Computed values

HSE06 predicts that TiTaCu5Pt (No. 25) ((001) biaxial strain, ε = -3.6%) has a near-Fermi-level density of states (DOS, window half-width ≈ 0.2 eV) of 0.499 states/eV per atom.
HLE17 gives NbV2S2Se4 (P3m1) (spins ferromagnetic) a near-Fermi-level density of states (DOS, window half-width ≈ 0.4 eV) of 0.250 states/eV per atom, a spin polarisation of the electronic states near the Fermi level of 79.78 % and a largest single-site spin moment (m_max) of 1.634 μB.
r2SCAN+rVV10 gives FeIr4Mg3 (No. 123) a formation energy per atom of -0.3 eV/atom.
HSE06+D3(BJ) gives TiSb4 (No. 72) a formation energy per atom of -0.2 eV/atom.
PBEsol predicts that Ti2NbMoSi4 (No. 47) has a near-Fermi-level density of states (DOS, window half-width ≈ 0.2 eV) of 0.545 states/eV per atom.
MS-B86bl gives TaAlGe (No. 107) (at the lattice parameters of WAlGe) a near-Fermi-level density of states (DOS, window half-width ≈ 0.2 eV) of 0.736 states/eV per atom and an average Fermi velocity of 3.833 10⁵ m/s.
HSE06 predicts that SrVF6 (No. 166) (spins antiparallel between neighbouring (10-11) planes) has a calculated bandgap of 3.4 eV.
r2SCAN+rVV10 predicts that NiSb4Te7 (No. 164) has a ρ_calc of 6.648 g/cm³, a ⟨dNN⟩ of 2.932 angstrom, a unit-cell parameter a of 4.169 angstrom, a c-axis length of 23.87 angstrom and a Ni-site bond length averaged over the 6 nearest neighbours of 2.731 angstrom.
HSE06+D3 gives ZrS2I2 (No. 2) (under biaxial strain of +1.5% in the (001) plane, other dimensions fixed) a ⟨dNN⟩ of 2.519 angstrom, a shortest Zr–X distance (X in the first shell) of 2.583 angstrom and a largest Zr–ligand distance in the first coordination shell of 3.395 angstrom.
HSE06 gives CsYbBr3 (No. 221) a longitudinal wave speed cL in a polycrystal of 2.856 km s⁻¹, an aggregate shear-wave velocity VS of 1.623 km s⁻¹ and a Debye characteristic temperature from elastic data of 161.3 K.
vdW-DF gives Cd2HgS2Te (No. 44) (remark: doubtful) a hole effective mass (harmonic mean over directions) of 0.129 m_e.
Measurements on unstrained In2O3 (R-3c) find a volume of 12.61 Å³/atom (diffraction). r²SCAN gives In2O3 (C2/m) (-1.5% biaxial strain in the (001) plane) an average volume per atom of 12 A^3/atom.
PBEsol predicts that Bi2CuAgO4 (No. 187) (remark: without LO-TO splitting) has an ω_max(Γ) of 669 cm⁻¹.
PET-OMat-S (machine-learned potential) gives Co5Ru4 (I4/mmm) (remark: without LO-TO splitting) an ω_max(Γ) of 245 cm⁻¹.
rev-vdW-DF2 predicts that TiMo2S8 (No. 164) has a formation energy per atom of -0.5 eV/atom.
optB88-vdW gives Au4Cu3 (No. 71) a near-Fermi-level density of states (DOS, window half-width ≈ 0.2 eV) of 0.258 states/eV per atom.